{"formula": "AgSbS16F6", "sg": "No. 15", "case": "at p = 2 GPa", "xc": "HSE06+D3(BJ)", "mean atomic volume [Å^3/atom]": 19.1, "lab value": "AgSbS16F6 (C2/c) at ambient pressure: volume = 21.92 Å³/atom (diffraction)"}
{"formula": "Cu5Co3", "sg": "No. 99", "xc": "rev-vdW-DF2", "net spin moment [Bohr magnetons per atom]": 0.59}
{"formula": "alpha-Pd3Nb", "case": "+2.4% (001) biaxial strain", "xc": "r²SCAN", "out-of-plane strain normal to (001) [%]": -2.630}
{"formula": "W5VTa4", "sg": "No. 123", "xc": "PET-OMat-S (machine-learned potential)", "formation energy per atom [eV per atom]": -0.07}
{"formula": "ordered CaHf0.5Ti1.5Ir2", "sg": "No. 21", "xc": "r²SCAN", "crystallographic density D_x [g cm⁻³]": 9.699, "avg. NN distance r_NN [Å]": 2.696, "lattice constant a [Å]": 6.049, "cell parameter along the b axis [Å]": 10.93, "c-axis lattice parameter [Å]": 6.062, "mean distance between the titanium site and the 4 closest atoms [Å]": 2.564}
{"formula": "MnBa2Se4", "sg": "No. 139", "xc": "BEEF-vdW", "remark": "not the ground state", "net spin moment [Bohr magnetons per atom]": 0.00}
{"formula": "ordered Ba0.5Sr0.5Zr0.5Ti0.5O3", "sg": "No. 216", "case": "ε_[001] = +4.5%, uniaxial", "xc": "PBEsol+U", "m_e* [mₑ]": 0.61}
{"formula": "Zr2Ag2Ga3Sn", "sg": "Fmmm", "xc": "r²SCAN", "mean atomic volume [Å^3/atom]": 18.4}